Simulation summary

Formula  Symmetry  System  Theory  Remark  Result  observed
Cs2NpBr6  Fm-3m, No. 225  substitutional K impurity at the Cs site (K(Cs)), 1 out of 8  HSE06  doubtful  calculated widest gap in the density of states around E_F 3.035 eV; calculated highest occupied to lowest unoccupied eigenvalue gap 3.035 eV  -
Y3MnAlPS6  P1  close pair  HSE06  not the ground state; doubtful: the cell isn't fully relaxed  calculated widest gap in the density of states around E_F 0.461 eV; calculated highest occupied to lowest unoccupied eigenvalue gap 0.461 eV; total spin magnetic moment of the cell 8 μB; largest single-site spin moment (m_max) 4.364 μB; pair interaction energy (negative = attractive) 0.482 eV  -
Ag2CuVTe4  P-42m, No. 111  neutral Cu vacancy (Vac(Cu)), 32-site supercell  PBEsol  -  calculated widest gap in the density of states around E_F 0.393 eV; calculated highest occupied to lowest unoccupied eigenvalue gap 0.000 eV  -
CaAu2O4  I41/a, No. 88  substitutional Se impurity at the O site (Se(O)), 1 out of 16  TASK  -  calculated widest gap in the density of states around E_F 1.887 eV; calculated highest occupied to lowest unoccupied eigenvalue gap 1.887 eV  -
UCd2O5  C2/c, No. 15  substitutional Se impurity at the O site (Se(O)) (site 2 of 3), 1 out of 20  r2SCAN  -  calculated widest gap in the density of states around E_F 1.436 eV; calculated highest occupied to lowest unoccupied eigenvalue gap 1.436 eV  -
Ca2HgBr6  C2/m, No. 12  neutral Hg antisite on the Ca site (Hg(Ca)), 27-site supercell  HSE06+D3(BJ)  -  calculated widest gap in the density of states around E_F 2.953 eV; calculated highest occupied to lowest unoccupied eigenvalue gap 2.953 eV  -
K3BiAs6Se12  P-3, No. 147  neutral K vacancy (V(K)) (12-fold site), 44-site supercell  HSE06  -  calculated widest gap in the density of states around E_F 2.071 eV; calculated highest occupied to lowest unoccupied eigenvalue gap 0.000 eV  -
In3AlAsSb3  Amm2, No. 38  substitutional Zn impurity at the Al site (Zn(Al)), 1 out of 4  HSE06  -  calculated widest gap in the density of states around E_F 0.259 eV; calculated highest occupied to lowest unoccupied eigenvalue gap 0.000 eV  -
trigonal silver fulminate (AgNCO)  -  substitutional Cu impurity at the Ag site (Cu(Ag)), 1 out of 6  DSH  -  calculated widest gap in the density of states around E_F 5.631 eV; calculated highest occupied to lowest unoccupied eigenvalue gap 5.631 eV  -
InGa3Al2As6  P1  Sn substituting for In, 1 in 4  PBEsol  -  calculated widest gap in the density of states around E_F 0.381 eV; calculated highest occupied to lowest unoccupied eigenvalue gap 0.000 eV  -
In3GaP4  P-4m2, No. 115  substitutional B impurity at the Ga site (B(Ga)), 1 out of 4  B3PW91  -  calculated widest gap in the density of states around E_F 1.754 eV; calculated highest occupied to lowest unoccupied eigenvalue gap 1.754 eV  In0.75Ga0.25P (P63mc): band gap = 1.6 eV (nanostructure, 10 K, photoluminescence assigned to band-to-band emission)
Ni2VPO7  Cm, No. 8  -  HISS  -  calculated widest gap in the density of states around E_F 4.558 eV; calculated highest occupied to lowest unoccupied eigenvalue gap 4.558 eV; largest single-site spin moment (m_max) 1.787 μB  -
Mg2CdHgTe4  I-4  neutral Te interstitial, 32-atom cell  sX-LDA  -  calculated widest gap in the density of states around E_F 0.897 eV; calculated highest occupied to lowest unoccupied eigenvalue gap 0.897 eV  -
AgCu2PS4  Pmn21, No. 31  substitutional Hf impurity at the Cu site (Hf(Cu)), doped with 25% hafnium  HSE06  -  calculated widest gap in the density of states around E_F 1.392 eV; calculated highest occupied to lowest unoccupied eigenvalue gap 0.000 eV  -
SiGe  P-6m2  -  revPBE0  -  calculated widest gap in the density of states around E_F 1.615 eV; calculated highest occupied to lowest unoccupied eigenvalue gap 1.615 eV  Si0.5Ge0.5 (alloy, amorphous): optical gap = 1.45 eV (film, hydrogenated a-Si,Ge:H, about 50 at.% Ge, glow discharge, Tauc plot)
Ga4AsSb3  P-4m2, No. 115  neutral Sb antisite on the As site (Sb(As)), 32-site supercell  r2SCAN+D3(BJ)  -  calculated widest gap in the density of states around E_F 0.452 eV; calculated highest occupied to lowest unoccupied eigenvalue gap 0.452 eV  undoped GaAs0.25Sb0.75 (alloy, F-43m): band gap = 0.68 eV (polycrystal, 300 K, optical)
alpha-cristobalite GeO2  P41212  Cd substituting for Ge, 12.5% Cd  PBEsol+D3(BJ)  -  calculated widest gap in the density of states around E_F 2.708 eV; calculated highest occupied to lowest unoccupied eigenvalue gap 0.000 eV  undoped GeO2 (amorphous): optical gap = 5.6 eV (absorption edge, fused glass)
lithium hafnium chloride (Li2HfCl6)  -  nanosheet  HSE06  -  calculated widest gap in the density of states around E_F 5.705 eV; calculated highest occupied to lowest unoccupied eigenvalue gap 5.705 eV  -
LaOH  R-3m  -  WC  -  calculated widest gap in the density of states around E_F 2.836 eV; calculated highest occupied to lowest unoccupied eigenvalue gap 2.836 eV  -
In2Ga3P5  C2, No. 5  substitutional Cd impurity at the Ga site (Cd(Ga)) (site 2 of 2), doped with 16.7% cadmium  r2SCAN+rVV10  -  calculated widest gap in the density of states around E_F 1.489 eV; calculated highest occupied to lowest unoccupied eigenvalue gap 0.000 eV  Ga0.6In0.4P (alloy, F-43m): optical gap = 1.85 eV (continuous film 3-3.5 nm thick on GaP(111), made by In ion implantation and annealing, optical absorption edge extrapolation)
Cd4Zn3Se2Te5  R3m  neutral Zn vacancy (site 1 of 3), 42-atom cell  HSE06  doubtful  calculated widest gap in the density of states around E_F 0.824 eV  -
orthorhombic perovskite barium metaplumbate  -  neutral Xe interstitial (Xe(i)), 30-site supercell  B1WC  doubtful  calculated widest gap in the density of states around E_F 0.616 eV  -
Sc2GaAl5N8  Cm, No. 8  neutral Al vacancy (V(Al)) (site 2 of 4), 64-site supercell  r2SCAN  -  calculated widest gap in the density of states around E_F 2.327 eV; calculated highest occupied to lowest unoccupied eigenvalue gap 0.863 eV  -
Zn2Si3O8  C2/m, No. 12  neutral O vacancy (V(O)) (next to 1 Si), 39-site supercell  HSE06  -  calculated widest gap in the density of states around E_F 4.226 eV; calculated highest occupied to lowest unoccupied eigenvalue gap 4.226 eV  -
RbAgH2Br4  I222, No. 23  substitutional Cl impurity at the Br site (Cl(Br)), 1 out of 16  PBEsol+D3(BJ)  -  calculated widest gap in the density of states around E_F 2.798 eV; calculated highest occupied to lowest unoccupied eigenvalue gap 2.798 eV  -
TaGaOCl4  -  nanosheet  r2SCAN  -  calculated widest gap in the density of states around E_F 2.211 eV; calculated highest occupied to lowest unoccupied eigenvalue gap 2.211 eV  -
In16MgSe15  P3m1, No. 156  -  BEEF-vdW  -  calculated widest gap in the density of states around E_F 0.417 eV; calculated highest occupied to lowest unoccupied eigenvalue gap 0.000 eV  -
B-niobium pentoxide  C2/c, No. 15  substitutional Zn impurity at the Nb site (Zn(Nb)), 1 out of 8  r2SCAN  -  calculated widest gap in the density of states around E_F 1.682 eV; calculated highest occupied to lowest unoccupied eigenvalue gap 0.574 eV  undoped Nb2O5 (orthorhombic T-phase, Pbam): band gap = 3.42 eV (powder, UV-vis spectroscopy)
MgPbSSe  P-6m2  Al substituting for Mg, under +1.6% of biaxial strain in the (0001) plane (on the ordered crystal's own axes), 25% Al  PBEsol  -  calculated widest gap in the density of states around E_F 0.300 eV; calculated highest occupied to lowest unoccupied eigenvalue gap 0.000 eV  -
Cd4HgZnSe6  P3m1  Cu substituting for Cd (site 3 of 4), 1 in 16  r2SCANh  doubtful: a missing or small moment may come from starting with too little spin, or none  calculated widest gap in the density of states around E_F 0.759 eV; calculated highest occupied to lowest unoccupied eigenvalue gap 0.000 eV; total spin magnetic moment of the cell 0.000 μB; largest single-site spin moment (m_max) 0.000 μB  -
Cu2TlInS4  I-4  -  r2SCAN+D3(BJ)  -  calculated widest gap in the density of states around E_F 0.215 eV; calculated highest occupied to lowest unoccupied eigenvalue gap 0.000 eV  -
Cd5ZnS6  R3, No. 146  neutral S vacancy (V(S)) (site 1 of 4), 24-site supercell  PBEsol  -  calculated widest gap in the density of states around E_F 1.555 eV; calculated highest occupied to lowest unoccupied eigenvalue gap 1.555 eV  -